Task: estimate the r²SCAN+U result for NiMgF₆ in R-3, rhombohedral.
Answer: bulk modulus 46 GPa

Q: What does r²SCAN give for BeNa₂₄Te₇F₁₂ in P3m1, trigonal?
A: The bulk modulus is 34 GPa.

Task: estimate the r²SCAN result for ZrCaN₂ in R-3m, rhombohedral.
Answer: bulk modulus 175 GPa

Q: What does r²SCAN give for AlY₃S₆ in R3, rhombohedral?
A: The bulk modulus is 79 GPa.

Task: estimate the r²SCAN result for Li₂WO₄·H₂O in P1, triclinic.
Answer: bulk modulus 27 GPa

Q: What does r²SCAN give for inverse spinel dizinc stannate in Imma, orthorhombic?
A: The bulk modulus is 164 GPa.
As measured, Zn2SnO4 (inverse cubic spinel, Fd-3m) has a bulk modulus of 150 GPa (300 K, high-pressure synchrotron powder XRD).

Task: estimate the r²SCAN+rVV10 result for thallium(I) hexafluorosilicate (Tl₂SiF₆) in Fm-3m, cubic.
Answer: bulk modulus 30 GPa

Task: estimate the r²SCAN result for ScSr₂SbO₆ in P2₁/c, monoclinic.
Answer: bulk modulus 159 GPa

Q: What does r²SCAN give for Th₆Si₅Te₃ in R-3m, rhombohedral?
A: The bulk modulus is 83 GPa.

Q: What does r²SCAN+rVV10 give for PtKRb in P4/nmm, tetragonal?
A: The bulk modulus is 18 GPa.

Task: estimate the r²SCAN result for bismuth orthoniobate (BiNbO₄) in C2/c, monoclinic.
Answer: bulk modulus 111 GPa

Q: What does r²SCAN give for 2H-LiNbSe2 in P63/mmc?
A: The bulk modulus is 69 GPa.

Q: What does r²SCAN give for NaZr2N3 in C2/m?
A: The bulk modulus is 175 GPa.

Task: estimate the r²SCAN result for Li2Ge2O5 in Ccc2.
Answer: bulk modulus 70 GPa

Task: estimate the r²SCAN+rVV10 result for MgV2O6 in C2.
Answer: bulk modulus 12 GPa

Task: estimate the r²SCAN result for zinc-blende aluminium phosphide in F-43m, cubic.
Answer: bulk modulus 90 GPa
In experiments on AlP (F-43m), the bulk modulus is 95 GPa.